Simulation summary

When tetragonal BiOSe [#139] is calculated with r2SCAN, the εs is 88.
We ran r2SCAN on monoclinic Ba2F2O9Ti4 [#12] and found that its εs is 40.
When tetragonal BaCoCuO5Y [#99] is calculated with r²SCAN+U and HSE06, the εs is 17.
When tetragonal Bi2INdO4 [#123] is calculated with r2SCAN, the εs is 30.
When monoclinic CoNSe [#12] is calculated with r²SCAN+U+rVV10 and HSE06, the εs is 7.
When 2H-cuprous ferrite [#194] is calculated with r²SCAN+U and HSE06, the εs is 14.
We ran r²SCAN and r²SCAN+rVV10 on cubic cesium sodium bismuth chloride [#225] (remark: has imaginary modes) and found that its εs is 9.
When Mg4Se3S [R3m] is calculated with r²SCAN and r²SCAN+rVV10, the εs is 7.
When monoclinic ferrous chloride [#12] is calculated with r²SCAN+U+rVV10 and HSE06, the εs is 6.
We ran r2SCAN on trigonal MgS5Zn4 [#156] and found that its εs is 8.
We ran r2SCAN on trigonal Ba3N4O9Si6 [#143] and found that its εs is 9.
When defect chalcopyrite zinc thiogallate is calculated with r2SCAN, the εs is 9.
We ran r2SCAN on monoclinic rubidium fluorosulfite [#11] and found that its εs is 5.
When monoclinic thallium(I) oxalate [#14] is calculated with r2SCAN, the εs is 12.
We ran r2SCAN on tetragonal La2O5S2Zr2 [#139] and found that its εs is 17.
We ran r2SCAN on Sr6YSc(BO3)6 [R-3] and found that its εs is 11.
We ran r²SCAN and r²SCAN+rVV10 on tetragonal Cu6NbTaTe8 [#115] and found that its εs is 9.
We ran r2SCAN on tetragonal CuGa5S8 [#111] and found that its εs is 9.
We ran r2SCAN on Na3LiP2O7 [C2221] and found that its εs is 7.
We ran r²SCAN+U and PBEsol+U on orthorhombic Nd2S5U [#62] and found that its εs is 20.
We ran r²SCAN+rVV10 and HSE06 on orthorhombic Ba2MnTe3 [#62] and found that its εs is 11.
We ran r2SCAN on tetragonal Au2CdF8 [#124] and found that its εs is 5.
Experiment gives WO3 (P21/c) a static permittivity of 300. When orthorhombic tungsten trioxide [#19] is calculated with r2SCAN, the εs is 35.
When tetragonal barium calcium tungstate [#87] is calculated with r2SCAN, the εs is 26.
When monoclinic O8Pd3Zn2 [#12] is calculated with r2SCAN, the εs is 13.
When monoclinic BiF8Ta [#11] is calculated with r²SCAN and r²SCAN+rVV10, the εs is 12.
When Ni3(PO4)2 (P21/c) is measured, the static permittivity is 6.23 (polycrystal, microwave resonance near 10 GHz). When sarcopside-type nickel phosphate is calculated with r²SCAN+U and HSE06, the εs is 6.
When monoclinic Fe2LiN3Sr2 [#15] is calculated with r²SCAN and HSE06, the εs is 14.
We ran r2SCAN on cubic strontium lutetium oxide [#227] and found that its εs is 14.
Experiment gives Mg0.7Al2.2O4 (alloy, spinel, Fd-3m) a static permittivity of 7.7 (ceramic, microwave frequency). When Mg7Al22O40 [Cm] is calculated with r2SCAN, the εs is 8.
When CaMoSbO6 [C2/c] is calculated with r²SCAN+U and HSE06, the εs is 15.
We ran r²SCAN+U and HSE06 on LaMoO4 [I41/a] and found that its εs is 22.